Computed values

Formula & Symmetry & Case & observed & Method & Remark & Result \\
\hline
CsTiO$_6$I & #149 & - & - & DFT (LDA) & doubtful: it includes the strain energy of another functional's geometry & ΔE$_f$ -1.9 eV per atom \\
Ba$_2$AuIn$_3$ & #8 & at 4 GPa & - & DFT-r2SCAN & - & atomic volume 28 Å3/atom \\
Li$_2$PtSn & #216 & - & - & DFT-r2SCAN & without LO-TO splitting & highest optical phonon frequency at Γ 383 cm-1 \\
ordered BeZnS$_{0.5}$Te$_{1.5}$ & #6 & - & - & DFT-PBEsol & - & B$_0$ 60 GPa \\
Ta$_2$Ti$_3$Ni & #166 & - & - & DFT-PBEsol & - & B$_0$ 164 GPa \\
sodium tetrathiotantalate & #215 & - & - & DFT-r2SCAN & - & ΔE$_f$ -1.3 eV per atom \\
ScVF$_6$ & #225 & - & - & DFT-r2SCAN & doubtful: the cell and its end members may not have kept one structure & formation energy referenced to the Pm$\bar{3}$m phases of VF$_3$ and ScF$_3$ 24.56 meV per atom \\
Cs2SrMg2S4 & C2/m & +0.8% biaxial strain in the (001) plane & - & PBEsol+D3(BJ) & - & calculated minimum direct energy gap 2.788 eV \\
ordered In$_{0.75}$Ga$_{0.25}$Sb$_{0.25}$As$_{0.75}$ & #38 & +3.6% biaxial strain in the (100) plane, other dimensions held & - & DFT-PBEsol & without LO-TO splitting & highest optical phonon frequency at Γ 203 cm-1 \\
Co$_2$AlSi$_2$ & #164 & +0.75% biaxial strain in the (10-10) plane & - & HSE12s & - & atomic volume 12 Å3/atom \\
Ba$_2$Fe$_2$Rh$_2$BiAs$_3$ & #5 & - & - & DFT-r2SCAN & without LO-TO splitting & highest optical phonon frequency at Γ 282 cm-1 \\
ordered Mg$_{0.25}$Zn$_{0.75}$Se & #6 & - & - & vdW-DF2 & - & m$_h$* (harmonic average over directions) 0.246 m_e \\
Ca2CdBi2 & Cmc21 & on the lattice of Sr2CdBi2 & - & HSE12s & - & calculated minimum direct energy gap 0.352 eV \\
scheelite calcium tungstate & - & - & static permittivity = 10.7 (powder, microwave permittivity measurement) & r²SCAN+D3(BJ) & - & static dielectric constant κ 10 \\
BaTiNb$_2$O$_8$ & #164 & - & - & DFT-PBEsol & - & B$_0$ 71 GPa \\
Al$_8$NP$_7$ & #115 & - & - & DFT-PBEsol & - & B$_0$ 94 GPa \\